When a (1 1 0) slab of molybdenum tetraboride (MoB₄) in No. 71 (12.6 Å film) is calculated with PBE, the density of electronic states g(E) within roughly 0.2 eV on either side of the Fermi level is 0.207 states/eV per atom. We ran LDA on a nanosheet of HfPtSe₄ in No. 12 (1 layer) and found that its electron affinity (EA) is 4.9 eV. We ran rev-vdW-DF2 on a nanosheet of α-germanium monosulfide (2 layers) and found that its electron band mass is 1.33 m0. When a neutral N interstitial in Sc2GaAlN4 in P3m1 (32-atom cell, from the pure elements) is calculated with PBE (remark: doubtful: it includes the strain energy of another functional's geometry), the formation energy E_f is 2.9 eV. We ran HSE06 on a nanosheet of β-zirconium nitride chloride (1 layer) and found that its calculated bandgap is 2.9 eV. Measurements on bulk ZrNCl (R-3m) find a band gap of 3.0 eV. When trirutile magnesium tantalate is calculated with PBE0@PBE, the calculated lowest direct band-gap energy E_dir is 5.499 eV. When MgTa2O6 (P42/mnm) is measured, the optical gap is 4.28 eV (at an unstated temperature, from the absorption edge in transmission, on a single crystal). When a nanosheet of 2H-tin disulfide in No. 164 (1 layer) is calculated with r2SCAN (remark: doubtful: it includes the strain energy of another functional's geometry), the ΔHf is -0.5 eV per atom. When cubic zinc telluride is calculated with r2SCAN (remark: doubtful: it includes the strain energy of another functional's geometry), the ΔHf is -0.6 eV per atom. As measured, it has a formation enthalpy of -120 kJ/mol, or -0.622 eV/atom (cubic).